Computed values

Q: What does DFT (PBEsol) give for SrTiF₆ (strontium fluorotitanate) in R3̄m, #166 ((0001) plane strained biaxially by -0.75%)?
A: The volume is 13 Å³/atom.

Task: estimate the DFT (PBEsol) result for c-diindium trioxide ((001) plane strained biaxially by +2.4%).
Answer: volume 13 Å³/atom
Experiment gives unstrained In2O3 (Ia-3) a volume of 12.94 Å³/atom (diffraction).